Calculated properties

DFT (LDA) run on monoclinic SnGe₂S₃ (space group Cm) finished: compression modulus = 49 GPa
DFT-PBEsol run on cubic germanium monoselenide finished: compression modulus = 67 GPa [experimental value: GeSe (Pnma): bulk modulus = 37.9 GPa]
DFT-PBEsol run on B3 magnesium selenide finished: compression modulus = 48 GPa [experimental value: MgSe (Fm-3m): bulk modulus = 62.8 GPa (powder, energy-dispersive X-ray diffraction under pressure)]
DFT-PBEsol run on tetragonal AgMo₃ (space group P4/mmm) finished: compression modulus = 207 GPa
PET-OMat-S (machine-learned potential) run on monoclinic V₂FeNiS₂ (space group Pm) finished: compression modulus = 142 GPa
DFT-PBE run on orthorhombic TaW (space group Cmmm) finished: compression modulus = 247 GPa
PET-OMat-S (machine-learned potential) run on orthorhombic Al₃PAs₂ (space group Cmc2₁) finished: compression modulus = 71 GPa
MACE-MPA-0 (machine-learned potential) run on TaTi2N3 (space group P-6m2) finished: compression modulus = 315 GPa
r²SCAN+rVV10 run on hexagonal ordered GaTe₀.₅Se₀.₅ (space group P6₃mc) finished: compression modulus = 29 GPa
PET-MAD-S 1.6 (machine-learned potential) run on orthorhombic TiWSn₄ (space group Fdd2) finished: compression modulus = 90 GPa
PET-OMAD-S (machine-learned potential) run on trigonal GaNbC₂ (space group P3m1) finished: compression modulus = 155 GPa
PET-MAD-S 1.6 (machine-learned potential) run on rhombohedral Hf₅CN₄ (space group R3̄m) finished: compression modulus = 224 GPa
DFT (r2SCAN) run on cubic barium titanium oxide (space group Pm3̄m), in the unit cell of PbTiO₃ finished: compression modulus = 229 GPa [experimental value: unstrained BaTiO3 (cubic perovskite, Pm-3m): bulk modulus = 200 GPa]
SevenNet-0+D3(BJ) (machine-learned potential) run on rhombohedral HgZn₂O₃ (space group R3) finished: compression modulus = 109 GPa
MACE-MPA-0+D3(BJ) (machine-learned potential) run on trigonal Mg₃CdZn₂Te₆ (space group P3m1) finished: compression modulus = 45 GPa
PET-MAD-S 1.6 (machine-learned potential) run on tetragonal ordered Mg₀.₂Hg₀.₈S (space group I4̄) finished: compression modulus = 55 GPa
SevenNet-0 (machine-learned potential) run on orthorhombic ordered Sn₀.₃Si₀.₇ (space group Imm2) finished: compression modulus = 65 GPa
PET-MAD-S 1.6 (machine-learned potential) run on orthorhombic ordered LiCaP₀.₅As₀.₅ (space group Pmm2) finished: compression modulus = 47 GPa
DFT-PBE run on alpha-elemental iron finished: compression modulus = 197 GPa [experimental value: bulk modulus = 170 GPa (293 K)]
DFT-PBE run on cubic hafnium dioxide finished: compression modulus = 255 GPa [experimental value: HfO2 (PbCl2 type, Pnma): bulk modulus = 340 GPa]
PET-OMat-S (machine-learned potential) run on rhombohedral NiCu₂Al (space group R3̄m) finished: compression modulus = 138 GPa
DFT-PBE run on monoclinic W₃Ta (space group P2/m) finished: compression modulus = 278 GPa
PET-OMat-S (machine-learned potential) run on AuMnSi (space group F-43m) finished: compression modulus = 98 GPa
DFT-PBE run on CuAu-ordered Ga₀.₅Al₀.₅N (space group P4̄m2) finished: compression modulus = 182 GPa
SevenNet-0+D3(BJ) (machine-learned potential) run on monoclinic Sc₂Cd₃SnO₈ (space group Cm) finished: compression modulus = 98 GPa
DFT-PBE run on rocksalt caesium bromide (space group Fm3̄m) finished: compression modulus = 10 GPa [experimental value: CsBr (cubic, Pm-3m): bulk modulus = 15.6 GPa (single crystal, 298 K, from single-crystal elastic constants)]
PET-MAD-S 1.6+D3(BJ) (machine-learned potential) run on cinnabar mercuric telluride finished: compression modulus = 21 GPa [experimental value: HgTe (F-43m): bulk modulus = 45.5 GPa]
DFT (LDA) run on hexagonal boron nitride (space group P6̄m2) finished: compression modulus = 140 GPa [experimental value: BN (zinc blende, F-43m): bulk modulus = 400 GPa (300 K, adiabatic, derived from elastic constants)]
PET-OMat-S (machine-learned potential) run on cubic trilithium antimonide finished: compression modulus = 32 GPa
DFT (r2SCAN) run on zincblende Si₀.₅Ge₀.₅ finished: compression modulus = 84 GPa
PET-OMat-S (machine-learned potential) run on VNbCN (space group P3m1) finished: compression modulus = 290 GPa
DFT-PBE run on ε-TiH2 (space group I4/mmm) finished: compression modulus = 140 GPa [experimental value: bulk modulus = 142 GPa (powder, synchrotron X-ray diffraction to 90 GPa)]